Computed values

AuLi₃O (Pm3̄m) was studied in r²SCANh, where its volume per atom equals 12.1 Å^3/atom.
MnZn₃S₄ (I4̄2m) was studied in r²SCAN, where its volume per atom equals 20.1 Å^3/atom.
PbSnO3 (P-31c) was studied in r²SCAN, where its volume per atom equals 17.4 Å^3/atom. Experiment gives PbSnO3 (Fd-3m) a volume of 15.39 Å³/atom (diffraction).
Within r²SCAN+rVV10, Mg₂Ba₃Sb₂Te₂ (R3̄m) is found to have a volume per atom of 37.0 Å^3/atom.
Ni₂MgH₃ (Cmce) was studied in r²SCAN, where its volume per atom equals 7.6 Å^3/atom.
chromium diboride (P6₃/mmc) was studied in r²SCAN, where its volume per atom equals 8.1 Å^3/atom. In the lab, CrB2 (P6/mmm) shows a volume of 7.82 Å³/atom (diffraction).
Within r²SCAN+rVV10, CsH (P63/mmc) is found to have a volume per atom of 31.0 Å^3/atom. When CsH (Fm-3m) is measured, the volume is 32.40 Å³/atom (diffraction).
Within r²SCAN, AuRb₂As (P3₁21) is found to have a volume per atom of 36.1 Å^3/atom.
Cs₃HSe₂O₈ (C2/m) was studied in r²SCAN+rVV10, where its volume per atom equals 18.8 Å^3/atom. As measured, Cs3HSe2O8 (P21/m) has a volume of 18.91 Å³/atom (diffraction).
Within r²SCAN+rVV10, manganese(II) oxide (I4̄m2) is found to have a volume per atom of 12.6 Å^3/atom. Experiment gives MnO (Fm-3m) a volume of 10.97 Å³/atom (diffraction).
RhLaTe (R3m) was studied in r²SCAN, where its volume per atom equals 24.9 Å^3/atom.
TlCdN₃O₆ (Cm) was studied in r²SCAN, where its volume per atom equals 15.1 Å^3/atom. In the lab, TlCdN3O6 (R3) shows a volume of 14.07 Å³/atom (diffraction).
chromium(III) fluoride (R3̄c) was studied in r²SCAN+U+rVV10, where its volume per atom equals 11.2 Å^3/atom.
SnLi₈As (R3̄m) was studied in GGA-PBE, where its volume per atom equals 17.2 Å^3/atom.
VCaO₃ (Pnma) was studied in r²SCAN, where its volume per atom equals 13.8 Å^3/atom.
AlPt₂LiO₆ (C2/m) was studied in r²SCAN+rVV10, where its volume per atom equals 11.1 Å^3/atom.
Within r²SCAN, MnAg11O2 (P2/m) is found to have a volume per atom of 15.9 Å^3/atom.
potassium triniobate (Pmmn) was studied in r²SCAN+rVV10, where its volume per atom equals 15.4 Å^3/atom. Experiment gives KNb3O8 (Cmcm) a volume of 14.91 Å³/atom (diffraction).
Within r²SCAN, Be₂Co₂Pa (I4/mmm) is found to have a volume per atom of 12.5 Å^3/atom.
ZnV₂C (P6₃/mmc) was studied in GGA-PBE, where its volume per atom equals 12.0 Å^3/atom.
nitrosyl fluoride (Pnma) was studied in HSE06+D3, where its volume per atom equals 17.6 Å^3/atom.
chromium dioxide (I4̄2d) was studied in r²SCAN, where its volume per atom equals 16.8 Å^3/atom. In the lab, CrO2 (P42/mnm) shows a volume of 9.50 Å³/atom (diffraction).
Al₈Ti₅Li₃ (P4/mmm) was studied in r²SCAN, where its volume per atom equals 16.1 Å^3/atom.
D024 Pt₃Zr was studied in GGA-PBE, where its volume per atom equals 16.6 Å^3/atom. Experimentally, Pt3Zr (Pm-3m) has a volume of 15.88 Å³/atom (diffraction).
Within GGA-PBE, EuAu2Si2 (I4/mmm) is found to have a volume per atom of 19.5 Å^3/atom. Experiment gives it a volume of 19.26 Å³/atom (diffraction).
Os₃Ge₄As₃ (I4mm) was studied in r²SCAN, where its volume per atom equals 16.4 Å^3/atom.
Within GGA-PBE, Cr₂O₅B (C2/c) is found to have a volume per atom of 9.1 Å^3/atom.
Ba2CuO2Cl (R3m) was studied in r²SCAN+rVV10, where its volume per atom equals 24.7 Å^3/atom. In the lab, Ba2CuO2Cl (R-3m) shows a volume of 24.99 Å³/atom (diffraction).
Within r²SCAN+U+rVV10, potassium tetrachloroferrate(III) (P1) is found to have a volume per atom of 28.1 Å^3/atom. In experiments on KFeCl4 (P21), the volume is 29.37 Å³/atom (293 K, diffraction).
lithium selenide (P4/nmm) was studied in HSEsol, where its volume per atom equals 16.5 Å^3/atom. Experimentally, Li2Se (Fm-3m) has a volume of 18.05 Å³/atom (diffraction).
Within r²SCAN+rVV10, trirutile iron tellurate is found to have a volume per atom of 10.7 Å^3/atom. When it is measured, the volume is 10.69 Å³/atom (diffraction).
Ca₂SrH₄Te (P3m1) was studied in r²SCAN, where its volume per atom equals 19.5 Å^3/atom.